We ran LDA on Mo₂Rh [I4/mmm] and found that its calculated band gap is 0.00 eV.
We ran HSE06 on Zn₂SiO₄ [I4̄2d] and found that its calculated band gap is 4.71 eV. In experiments on Zn2SiO4 (willemite, R-3), the band gap is 5.4 eV.
When wurtzite AlAs [P63mc] (-2.4% uniaxial strain along [0001]) is calculated with GW (G0W0 from HSE06), the calculated band gap is 2.52 eV. In the lab, unstrained AlAs (F-43m) shows a band gap of 2.16 eV (approximate).
We ran PBEsol on Ag₂ZrCl₆ [R3̄] (+2% (0001) biaxial strain) and found that its calculated band gap is 2.53 eV.
When YScCdAg [F4̄3m] is calculated with HSE06, the calculated band gap is 0.00 eV.
We ran LDA on AlN [P4₂/mnm] and found that its calculated band gap is 3.98 eV. In the lab, AlN (2H, P63mc) shows a band gap of 6.2 eV (300 K).
When CsScS2 [P63/mmc] (at 1.5 GPa) is calculated with HSE06, the calculated band gap is 2.60 eV.
When Mo₈CrW [P1̄] is calculated with HSEsol, the calculated band gap is 0.00 eV.
We ran r2SCAN on Cd₂Hg₂ZnS₅ [R3m] (+1.5% biaxial strain in (0001), no Poisson relaxation) and found that its calculated band gap is 0.55 eV.
We ran HSE06 on stannite Cu₂ZnGeTe₄ (+1.5% strain applied along the [100] axis) and found that its calculated band gap is 0.48 eV.
We ran PBEsol on HfTi₃Mo₂Pt₂ [I4mm] (+2.4% (110) biaxial strain) and found that its calculated band gap is 0.00 eV.
When Li₃VO₄ [I4̄2m] is calculated with r2SCANh, the calculated band gap is 5.38 eV. When Li3VO4 (Pmn21) is measured, the optical gap is 3.87 eV (single crystal, UV-visible transmission edge).
When BaSrAuGe [R3m] (on the lattice of BaSrCuGe) is calculated with HSE06, the calculated band gap is 0.00 eV.
When ordered Mg₀.₇₅Zn₀.₂₅O [Imm2] (P = 4 GPa) is calculated with DSH, the calculated band gap is 6.08 eV.
When K₂MgBrClI₂ [Immm] is calculated with HSE06, the calculated band gap is 4.49 eV.
When zinc-blende CdO (P = 12 GPa) is calculated with TPSSh, the calculated band gap is 0.43 eV. Experiment gives CdO (Fm-3m) at ambient pressure an optical gap of 2.5 eV.